Calculated properties

Task: estimate the DFT-LDA result for a nanosheet of HfSe₂ (+1.6% biaxial strain in its plane) (remark: without LO-TO splitting).
Answer: highest optical phonon frequency at Γ 220 cm⁻¹

Task: estimate the MS2 result for a sheet of SnCuO2 (remark: doubtful).
Answer: work function Φ 4.80 eV

Task: estimate the optB88-vdW result for Zn2AsBr [R3m] (remark: without LO-TO splitting).
Answer: highest optical phonon frequency at Γ 266 cm⁻¹

Task: estimate the GGA-PBE result for Ni2GeSi [Pmn21] (+1.5% biaxial strain in the (001) plane).
Answer: maximum first-shell Ge–neighbour separation r_max 2.828 Å and out-of-plane strain ε_⊥ for the (001) orientation -1.715 %

Q: What does MACE-MPA-0 (machine-learned potential) give for ordered GaSb₀.₂₅As₀.₇₅ [P-43m]?
A: The formation energy from the elements is -0.28 eV per atom.

Task: estimate the r²SCAN result for L10 PtFe.
Answer: DOS within ~0.2 eV of E_F 0.576 states/eV per atom, avg. Fermi velocity v_F 5.719 10⁵ m/s, spin polarization near E_F -50.00 % and maximum atom-resolved spin moment 3.192 μB
Experimentally, it has an ordered moment of 2.8 μB (for Fe, by neutron diffraction, on a bulk sample).

Task: estimate the HSE result for LuScTa₂O₈ [P2] (+1.6% biaxial strain in the (001) plane).
Answer: calculated direct gap E_g,dir 5.660 eV

Task: estimate the HSE03 result for BaSr₂Sn₃O₆ [C2] (-1.2% biaxial strain in the (001) plane).
Answer: calculated direct gap E_g,dir 0.556 eV

Q: What does PET-OMAD-S (machine-learned potential) give for D022-TiGa3 [I4/mmm]?
A: The lowest Γ-point phonon frequency excluding acoustic modes (imaginary reported as negative) is 113.1 cm⁻¹.

Task: estimate the MACE-MPA-0 (machine-learned potential) result for InGaO₃ [R3c].
Answer: volume 11.4 Å³/atom
In the lab, InGaO3 (P63/mmc) shows a volume of 11.42 Å³/atom (diffraction).

Q: What does vdW-DF give for ordered Ga₀.₇₅Al₀.₂₅N [Cm] (+3% uniaxial strain along [001], other dimensions held)?
A: The calculated direct gap E_g,dir is 2.404 eV.
Experiment gives Ga0.75Al0.25N (alloy, P63mc) a band gap of 3.95 eV (film, 106 nm, 300 K, spectroscopic ellipsometry).

Task: estimate the GGA-PBE result for MgSn₇O₈ [R3m].
Answer: volume 20.5 Å³/atom

Task: estimate the PET-MAD-S 1.6 (machine-learned potential) result for SrPbF4 [P4/mmm].
Answer: volume 16.8 Å³/atom

Q: What does GFN1-xTB (tight binding) give for AlB3As4 [P-43m]?
A: The volume is 15.1 Å³/atom.

Task: estimate the GGA-PBEsol result for Sn3N4 [I-43d].
Answer: lowest Γ-point phonon frequency excluding acoustic modes (imaginary reported as negative) 73.99 cm⁻¹

Task: estimate the DFT-LDA result for ordered Zr₀.₅Ti₀.₅N [R-3m] (+2% biaxial strain in the (0001) plane, other dimensions held).
Answer: calculated band gap E_g 0.00 eV

Task: estimate the GGA-PBEsol result for Ge3Si3N8 [C2] (-3% uniaxial strain along [001]).
Answer: a-axis length 9.314 Å, unit-cell parameter b 6.729 Å, lattice parameter c 6.405 Å, density 4.703 g/cm3, mean NN distance 1.763 Å and d_min(N–first shell) 1.730 Å

Q: What does GGA-PBEsol give for Ba2TiNbO6 [P4/mmm] (on the lattice of Pb2TiNbO6)?
A: The DOS within ~0.2 eV of E_F is 0.194 states/eV per atom.

Q: What does optB88-vdW give for WMo3Se5Te3 [P3m1] (remark: doubtful: it includes the strain energy of another functional's geometry)?
A: The formation energy from the elements is -0.44 eV per atom.

Task: estimate the SevenNet-0 (machine-learned potential) result for 4H-SrMnO₃ [P6₃/mmc] (remark: not the ground state).
Answer: volume 12.3 Å³/atom
In experiments on it, the volume is 11.64 Å³/atom (diffraction).

Q: What does GGA-PBEsol give for vacancy-ordered double perovskite Cs₂HfI₆?
A: The ν_VRH is 0.266, the speed of sound (longitudinal, polycrystalline) is 1.903 km/s, the polycrystalline transverse sound velocity is 1.074 km/s and the Debye temperature derived from elastic moduli is 102.0 K.

Task: estimate the r2SCAN+rVV10 result for rock-salt TaC [Fm-3m].
Answer: DOS within ~0.2 eV of E_F 0.298 states/eV per atom and avg. Fermi velocity v_F 10.23 10⁵ m/s

Q: What does r²SCAN give for KLaTi₂O₆ [P4/mmm]?
A: The volume is 11.9 Å³/atom.

Q: What does MACE-MPA-0 (machine-learned potential) give for Ru₅Pt₃ [P-6m2] (remark: without LO-TO splitting)?
A: The highest optical phonon frequency at Γ is 225 cm⁻¹.